First-principles data

DFT-r2SCAN gives ZrNbTi$_2$N$_4$ (space group Pmm2) (constrained to the ZrNbW$_2$N$_4$ lattice) a mean nearest-neighbour (NN) spacing of 2.189 Å and an avg. NN distance at the Ti site (6 neighbors) of 2.189 Å.

DFT-PBEsol gives In2CoNiSb2 (space group R3m) a V/N of 19.3 Å3/atom.

DFT-PBEsol gives half-Heusler LiZnN a computed band-gap energy of 0.68 eV. Experiment gives it a band gap of 1.98 eV (photoacoustic spectroscopy).

DFT-HSE06 predicts that GaAl$_3$N$_3$P (space group P3m1) (remark: doubtful: it includes the strain energy of another functional's geometry) has a formation energy of -0.85 eV atom⁻¹.

DFT-PBEsol predicts that NaY2AgSe4 (space group P2/m) (at 4 GPa) has a computed band-gap energy of 1.24 eV.

TM gives PtSi$_2$ (space group Pnnm) a V/N of 15.6 Å3/atom.

DFT-r2SCAN predicts that La2Co2AlSi (space group P4mm) has a formation energy of -0.46 eV atom⁻¹.

DFT-PBEsol gives Na$_2$YBiTe$_3$Se (space group Pm) a V/N of 30.0 Å3/atom.

DFT-HSE06 predicts that CdSiN2 (space group I-42d) (-2.4% biaxial strain in the (001) plane) has a computed band-gap energy of 3.10 eV.

BEEF-vdW predicts that KPd2P2 (space group I4/mmm) has a lowest zone-center optical phonon frequency (negative if imaginary) of 76.65 cm⁻¹.

rVV10 predicts that LaHF$_2$ (space group R3m) has a V/N of 13.2 Å3/atom.

rSCAN gives HfZrCS (space group P$\bar{6}$m2) a density of electronic states g(E) within roughly 0.2 eV on either side of the Fermi level of 0.188 states/eV per atom.

DFT-r2SCAN predicts that CuSnBi (space group F$\bar{4}$3m) (at a pressure of 3 GPa) has a V/N of 23.3 Å3/atom.

PET-OMat-S (machine-learned potential) predicts that CoNi$_5$ (space group Cmmm) has a V/N of 10.8 Å3/atom.

PET-OMAD-S (machine-learned potential) gives FeNi$_3$Al$_4$ (space group P4/mmm) (-2.4% (100) biaxial strain) a lowest zone-center optical phonon frequency (negative if imaginary) of 125.9 cm⁻¹.

DFT (LDA) gives SnWMoTe$_6$ (space group Cm) a density of electronic states g(E) within roughly 0.2 eV on either side of the Fermi level of 0.343 states/eV per atom.

DFT-HSE06 predicts that PtZn2Si (space group P63/mmc) (on the lattice of PtZn2Al) has a computed band-gap energy of 0.00 eV.

DFT-PBEsol predicts that Co2AlSi2 (space group P-3m1) (-0.75% biaxial strain in the (10-10) plane) has a lowest zone-center optical phonon frequency (negative if imaginary) of 214.8 cm⁻¹.

DFT-r2SCAN gives A15 Nb$_3$Ge a density of electronic states g(E) within roughly 0.2 eV on either side of the Fermi level of 1.361 states/eV per atom.

DFT-r2SCAN predicts that AlGa$_3$O$_6$ (space group Cm) has a ρ$_{calc}$ of 5.341 g/cm³, a mean nearest-neighbour (NN) spacing of 1.833 Å, a lattice parameter a of 12.20 Å, a lattice constant b of 3.019 Å, a lattice constant c of 5.768 Å and a β (conventional cell) of 103.6 °.

DFT-PBEsol gives Co$_3$Pt$_6$Cu$_2$Ni (space group C2/m) a magnetization M of 0.62 μB/atom.

PET-OMat-S+D3(BJ) (machine-learned potential) gives Ba$_2$SH$_2$ (space group I4/mmm) a V/N of 22.5 Å3/atom.

rev-vdW-DF2 predicts that LaPdGeO (space group P4/nmm) has a density of electronic states g(E) within roughly 0.2 eV on either side of the Fermi level of 0.314 states/eV per atom.

r2SCAN-L predicts that Ag$_2$VPO$_6$ (space group C2/m) (at a pressure of 8 GPa) has a computed band-gap energy of 1.73 eV.